InGaAlP3 in P3m1 was studied in GGA-PBE, where its volume equals 22.6 Å³/atom.
O$_{6}$SnSrTi$_{2}$ in P4mm was studied in MACE-MPA-0 (machine-learned potential) (remark: doubtful: it relaxed to a cell whose proportions differ from the given one's by over 8%), where its volume equals 13.6 Å³/atom.
Within PET-MAD-S 1.6 (machine-learned potential), MoN$_{3}$TaW in R3 is found to have a volume of 10.3 Å³/atom.
AgLiO in F$\bar{4}$3m was studied in PBE+D3(BJ), where its volume equals 12.6 Å³/atom.
AlB$_{3}$N$_{4}$ in Imm2 (at a pressure of 4 GPa) was studied in PBE+D3(BJ), where its volume equals 9.4 Å³/atom.
MoN$_{2}$W in P$\bar{3}$m1 (+3.6% (0001) biaxial strain) was studied in SevenNet-l3i5 (machine-learned potential), where its volume equals 10.7 Å³/atom.
As measured, unstrained Ga2Se3 (Cc) has a volume of 24.56 Å³/atom (diffraction). Within PET-MAD-S 1.6 (machine-learned potential), monoclinic gallium(III) selenide (-1.5% (001) biaxial strain) is found to have a volume of 24.6 Å³/atom.
Within GGA-PBEsol, BaPb$_{2}$Se$_{7}$Zr in Imma is found to have a volume of 30.4 Å³/atom.